Calculated properties

crystal	symmetry	system	measured	functional	atomic volume [A^3/atom]
BiAg2O3	Pc, no. 7	-	volume 14.99 Å³/atom (diffraction)	DFT (r2SCAN)	15.2
HfGeSi2O8	C222, no. 21	-	-	DFT (PBEsol)	10.4
LuAgS2	I41/amd	+0.8% biaxial strain in the (100) plane	-	DFT (r2SCAN)	21.3
RuTi	Pm-3m	-	volume 14.47 Å³/atom (diffraction)	DFT-LDA	13.8